Simulation summary

- Sn2GeSiO8 [Imm2]: DFT (LDA) directionally averaged hole effective mass (harmonic mean) 1.396 m_e
- cesium superoxide [I4/mmm], under -2% of biaxial strain in the (001) plane: DFT-PBEsol D(E) averaged from about 0.4 eV below to about 0.4 eV above E_F 1.420 states/eV per atom
- Al2PAs [R3m], (11-20) surface, 6.0 Å film: DFT-PBE computed band gap 0.36 eV
- wurtzite aluminum arsenide(10-10) slab [P6_3mc], 7.0 Å film: HSE06@PBE computed band gap 2.34 eV; vs experiment: bulk AlAs (zincblende, F-43m): band gap 2.13 eV (300 K, indirect)
- IrZr2 [I4/mcm], silicon replacing iridium, 1 in 8: DFT-PBEsol D(E) averaged from about 0.4 eV below to about 0.4 eV above E_F 1.161 states/eV per atom
- SnGeS2(010) slab [Cm], 5.8 Å film: DFT (LDA) γ_surf 0.51 J/m2
- SnHf2Ba3O9 [P-3m1], neutral antisite hafnium on the barium sublattice (site 1 of 2), 30-atom cell: HSE06@PBE computed largest energy gap near the Fermi level 3.261 eV, computed HOMO-LUMO gap 3.261 eV
- Ti3ZrSi4 [Pm], niobium replacing titanium (site 2 of 3), 1 in 12: DFT-r2SCAN energy of substitution 0.26 eV
- sellaite (magnesium fluoride), (110) surface, 13.1 Å film: DFT-PBE computed band gap 6.05 eV; vs experiment: bulk MgF2 (P42/mnm): optical gap 11.8 eV (single crystal)
- AgLi5AlSn [R3m]: DFT-PBEsol cell parameter a 4.549 angstrom, unit-cell parameter c 22.25 angstrom
- tetragonal zirconium oxysulfide(100) slab [P4/nmm], 5.4 Å film: DFT-PBE computed minimum vertical band gap 1.668 eV
- rutile germania(001) slab [P4_2/mnm], 7.2 Å film: DFT-PBEsol CBM depth below vacuum 6.47 eV
- CrB4 [Immm]: MACE-MPA-0 (machine-learned potential) mean atomic volume 7.5 Å³/atom; vs experiment: volume 7.45 Å³/atom (diffraction)
- ZrSeTe, isolated sheet: DFT-HSE06 CBM depth below vacuum 4.81 eV
- Be5CdO6 [Cm], neutral O vacancy (site 5 of 6), 36-atom cell, from the pure elements: DFT-PBEsol (remark: doubtful: it includes the strain energy of another functional's geometry) defect formation energy 5.73 eV
- germanium-IV(110) slab, 9.7 Å film, hydrogen-capped: PBEsol+D3(BJ) (remark: doubtful: it includes the strain energy of another functional's geometry) surface energy γ relative to the bulk crystal and gas-phase H2 0.671 J/m2
- SnSi3 [R3m], gallium replacing tin, 1 in 7: DFT-r2SCAN computed largest energy gap near the Fermi level 0.206 eV, computed HOMO-LUMO gap 0.000 eV
- hexagonal caesium cadmium bromide(10-10) slab, 19.8 Å film: DFT (LDA) CBM depth below vacuum 3.19 eV
- HgKAs(11-20) slab [P6_3/mmc], 4.5 Å film: PBE+D3 E_vac − E_VBM 2.75 eV
- In2Ga5P7 [Imm2]: DFT-r2SCAN computed largest energy gap near the Fermi level 1.613 eV, computed HOMO-LUMO gap 1.613 eV
- LiAg3 [P63/mmc], Zn substituting for Li, under +3% of biaxial strain in the (0001) plane, 25% Zn: WC (remark: doubtful) D(E) averaged from about 0.4 eV below to about 0.4 eV above E_F 0.260 states/eV per atom
- AuLi3H4O4 [Cm], isolated sheet, 1 layer: DFT (LDA) computed band gap 1.03 eV
- GaInP2 [P3m1], neutral indium vacancy defect, 36-atom cell: revPBE (remark: doubtful) M_tot per cell 0.250 μB, largest single-site spin moment (m_max) 0.042 μB
- anatase titania(110) slab, 12.0 Å film: DFT-PBEsol CBM depth below vacuum 4.54 eV; vs experiment: TiO2 (anatase, I41/amd): electron affinity 4.1 eV (conduction band minimum relative to vacuum)